formula & space group & system & method & mean atomic volume [Å^3/atom] & observed \\
\hline
Na$_{2}$Rh$_{3}$PdB$_{4}$ & C2, no. 5 & - & DFT (r2SCAN) & 14.1 & - \\
KBi$_{2}$OF$_{5}$ & Cccm, no. 66 & - & DFT (PBE) & 16.7 & - \\
Au$_{2}$TlP$_{2}$ & Cmcm, no. 63 & - & DFT (r2SCAN) & 21.3 & - \\
Na$_{2}$HgS$_{2}$ & C2/m, no. 12 & - & r2SCAN+rVV10 & 24.1 & - \\
SrBe$_{5}$N$_{4}$ & I$\bar{4}$, no. 82 & - & DFT (r2SCAN) & 8.1 & - \\
TaCuGa & Cmcm, no. 63 & - & DFT (r2SCAN) & 14.2 & - \\
NaCoSi2O6 & C2/c & - & DFT (r2SCAN) & 9.9 & - \\
Ba4Mo13O14N7 & Pmna & - & DFT (r2SCAN) & 12.4 & - \\
Li2ZrCl6 & R-3 & - & r2SCAN+rVV10 & 22.3 & - \\
Ho3ScS6 & R3 & - & r2SCAN+rVV10 & 23.7 & - \\
CsAlO$_{2}$ & Fd$\bar{3}$m, no. 227 & - & DFT (r2SCAN) & 16.8 & volume 16.60 Å³/atom (diffraction) \\
NaGdTe$_{2}$ & R$\bar{3}$m, no. 166 & - & DFT (r2SCAN) & 32.3 & - \\
MnGeF$_{6}$ & R$\bar{3}$, no. 148 & - & r2SCAN+U & 12.7 & - \\
CePtSi$_{2}$ & Cmcm, no. 63 & - & DFT (PBE) & 18.9 & volume 18.99 Å³/atom (diffraction) \\
Cs2NiSbP & P21/m & - & DFT (r2SCAN) & 34.0 & - \\
ErCrTeO$_{6}$ & P$\bar{3}$1c, no. 163 & - & r2SCAN+U & 12.0 & - \\
LiSr$_{4}$As$_{2}$Te & I4/mcm, no. 140 & - & DFT (PBE) & 32.6 & - \\
NaMnIO$_{6}$ & P312, no. 149 & - & r2SCAN+U & 12.4 & - \\
ErPd2Pb & Fm-3m & - & DFT (r2SCAN) & 19.6 & - \\
hexagonal Sb2Te & P-3m1 & - & r2SCAN+D4 & 32.0 & - \\
DyRhSi & I4$_{1}$md, no. 109 & - & DFT (r2SCAN) & 19.6 & - \\
RbAg$_{3}$Se$_{2}$ & P$\bar{3}$m1, no. 164 & - & DFT (r2SCAN) & 31.4 & RbAg3Se2 (C2/m): volume 24.75 Å³/atom (diffraction) \\
Mo2Ni3Ga2B2 & Cmmm & - & DFT (PBE) & 11.5 & - \\
BaLaFeTiO$_{6}$ & F$\bar{4}$3m, no. 216 & - & r2SCAN+U & 12.5 & - \\
MgHPO$_{4}$ & P2$_{1}$, no. 4 & - & DFT (r2SCAN) & 9.8 & - \\
Rb$_{2}$TlCoCl$_{6}$ & Fm$\bar{3}$m, no. 225 & no spin & r2SCAN+rVV10 & 27.2 & - \\
GdRuSi$_{2}$ & P2$_{1}$/m, no. 11 & - & DFT (r2SCAN) & 17.8 & - \\
Ir3CuSn4 & I-42m & - & DFT (r2SCAN) & 25.5 & - \\
K$_{2}$NaGaAs$_{2}$ & Ibam, no. 72 & - & HSEsol & 26.8 & volume 27.31 Å³/atom (diffraction) \\
TlNbO$_{4}$ & P2/c, no. 13 & - & DFT (r2SCAN) & 12.8 & - \\
Ca$_{4}$NH$_{5}$ & Immm, no. 71 & - & DFT (r2SCAN) & 15.1 & - \\
SrBeO$_{2}$ & C2/c, no. 15 & no spin & DFT (r2SCAN) & 11.4 & - \\